{"formula": "cubic Hf2TiAl", "sg": "Fm-3m, #225", "xc": "SCAN+rVV10", "net moment [μB/atom]": 0.6}
{"formula": "monoclinic WV2S2Se4", "sg": "Cm, #8", "case": "on the lattice of WMo2S2Se4", "xc": "rVV10", "net moment [μB/atom]": 0.2}
{"formula": "Mo3Co2Ni", "sg": "P-6m2", "xc": "r2SCAN meta-GGA", "net moment [μB/atom]": 0.3}
{"formula": "tetragonal Mn2FeIn", "sg": "P4/mmm, #123", "xc": "LDA (VWN)", "net moment [μB/atom]": 1.7}
{"formula": "MnAl2Te4", "sg": "I-42m", "xc": "HSE06 hybrid DFT", "net moment [μB/atom]": 0.0}
{"formula": "VInAsF6", "sg": "P3", "xc": "r2SCAN meta-GGA", "net moment [μB/atom]": 0.3}
{"formula": "L12 Mn3Ge", "sg": "Pm-3m, #221", "case": "-2.4% uniaxial strain along [001]", "observed": "unstrained Mn3Ge (D0_22, I4/mmm): saturation moment per atom 0.23 μB (298 K, composition Mn3.4Ge)", "xc": "HSE06 hybrid DFT", "net moment [μB/atom]": 3.2}
{"formula": "cubic NbTi2", "sg": "Fd-3m, #227", "xc": "DFT-LDA", "net moment [μB/atom]": 0.0}
{"formula": "MnZnS2", "sg": "P-4m2", "case": "on the lattice of MnZnSe2", "xc": "rVV10", "net moment [μB/atom]": 0.0}
{"formula": "rhombohedral NiPt", "sg": "R-3m, #166", "case": "+0.75% biaxial strain in the (10-10) plane", "observed": "unstrained Ni0.5Pt0.5 (alloy, Fm-3m): saturation moment per atom 0.22 μB (average moment per atom)", "xc": "rev-vdW-DF2", "net moment [μB/atom]": 0.5}
{"formula": "FeGaSi", "sg": "F-43m", "case": "on the lattice of FeGaGe", "xc": "DFT (PBEsol)", "net moment [μB/atom]": 0.0}
{"formula": "monoclinic Au4MnCu", "sg": "P2/m, #10", "xc": "DFT-LDA", "net moment [μB/atom]": 0.7}
{"formula": "rhombohedral Ni4Au", "sg": "R-3m, #166", "case": "at 4 GPa", "xc": "DFT (PBEsol)", "net moment [μB/atom]": 0.5}
{"formula": "cubic Mo6RuCo", "sg": "Pm-3, #200", "xc": "r²SCAN+rVV10", "net moment [μB/atom]": 0.4}
{"formula": "hexagonal CrNiP", "sg": "P-62m, #189", "observed": "CrNiP (Pnma): net moment 0.272 μB/atom (with 9.7% by weight of a second CrNiP phase, at 4.2 K, from an Arrott plot of magnetisation, on a polycrystal)", "xc": "r2SCAN meta-GGA", "net moment [μB/atom]": 1.0}
{"formula": "tetragonal Ba2Cu2CoO2Se2", "sg": "I4/mmm, #139", "xc": "DFT-LDA", "net moment [μB/atom]": 0.2}